When AgCu5Sn2 [Pm] (+3% (100) biaxial strain, out-of-plane dimension fixed) is calculated with optB88-vdW, the density of states within about 0.4 eV of the Fermi level is 0.267 states/eV per atom. We ran GGA-PBE on CuCrAsI [R3m] and found that its lattice constant a is 3.910 Å, its lattice constant c is 20.73 Å, its density is 5.760 g/cm³, its mean distance to the nearest neighbour is 2.453 Å, its shortest distance from I to its first shell of neighbours is 2.690 Å and its longest distance from I to its first shell of neighbours is 2.690 Å. When Ag3AsSe3 [R3c] (+0.75% isotropic strain within the (0001) plane) is calculated with GGA-PBEsol, the hole mass (harmonic mean over directions) is 0.340 m_e, the energy relative to the unstrained cell is 0.344 meV/atom and the mean in-plane stress, positive in tension is 0.391 GPa. When half-Heusler MnPdSb [F-43m] (spins ferromagnetic) is calculated with GGA-PBE, the volume is 20.0 Å³ per atom. Measurements on MnPdSb (F-43m) find a volume of 20.16 Å³/atom (diffraction). We ran revTPSS on SnGe2Si5 [P3m1] and found that its density of states within about 0.2 eV of the Fermi level is 0.132 states/eV per atom. When ScAlO3 [R-3c] is calculated with GGA-PBEsol, the electron effective mass is 2.12 electron masses. When BaCaSi4 [C222_1] (+0.75% isotropic strain within the (010) plane) is calculated with GGA-PBEsol, the lattice constant a is 9.172 Å, the lattice constant b is 9.261 Å, the lattice constant c is 6.572 Å, the density is 3.447 g/cm³, the mean distance to the nearest neighbour is 2.649 Å and the shortest distance from Ba to its first shell of neighbours is 3.247 Å. When Al2NP [P-6m2] is calculated with r²SCAN, the electron effective mass is 0.15 electron masses. When Sc2F3Cl3 [P-6m2] is calculated with GGA-PBE, the calculated band gap is 2.15 eV. When NdYLu2O6 [R32] is calculated with SevenNet-l3i5+D3(BJ) (machine-learned potential), the volume is 14.0 Å³ per atom. When anatase-type ZrO2 (uniaxial strain ∥ [001]: -1%) is calculated with PET-MAD-S 1.6 (machine-learned potential), the volume is 14.3 Å³ per atom. As measured, unstrained ZrO2 (P21/c) has a volume of 11.74 Å³/atom (diffraction). When BaSrTi2O6 [Fm-3m] is calculated with GGA-PBE, the bulk modulus is 166 GPa. When ZrSnC2 [P-4m2] is calculated with GGA-PBEsol, the volume is 16.2 Å³ per atom. We ran r2SCAN+rVV10 on WPtS3Te [P3m1] and found that its calculated band gap is 0.00 eV. When SbTe [Fm-3m] is calculated with GGA-PBEsol (remark: doubtful), the density of states within about 0.2 eV of the Fermi level is 0.719 states/eV per atom and the mean Fermi velocity is 12.52 10⁵ m/s. We ran PBE+U on RbBe3MnF9 [P-6c2] and found that its largest spin moment on one atom is 4.690 μB. We ran optB88-vdW on CrVPt2Cd2 [Cm] (remark: doubtful: it includes the strain energy of another functional's geometry) and found that its formation energy is 0.11 eV per atom. We ran PBEsol+D3 on AlGaSb2 [P-4m2] (remark: doubtful: it includes the strain energy of another functional's geometry) and found that its formation energy is -0.12 eV per atom. When Ga3PSb2 [P3m1] (pressure: 4.5 GPa) is calculated with PET-OMat-S (machine-learned potential), the volume is 24.9 Å³ per atom. We ran GGA-PBEsol on Mn3InO6 [R3] (remark: not the ground state) and found that its formation energy is -1.62 eV per atom. We ran r2SCAN+rVV10 on TiTaRuCo5 [Pmm2] (+2% isotropic strain within the (100) plane) and found that its density of states within about 0.2 eV of the Fermi level is 0.977 states/eV per atom. We ran PET-OMAD-S (machine-learned potential) on Ag2Hg [P6_3/mmc] and found that its volume is 18.2 Å³ per atom. We ran PET-MAD-S 1.6 (machine-learned potential) on ScVPSb [P6_3mc] and found that its volume is 18.5 Å³ per atom. When WMoS3Se [P3m1] is calculated with GFN1-xTB (tight binding), the hole mass (harmonic mean over directions) is 0.711 m_e.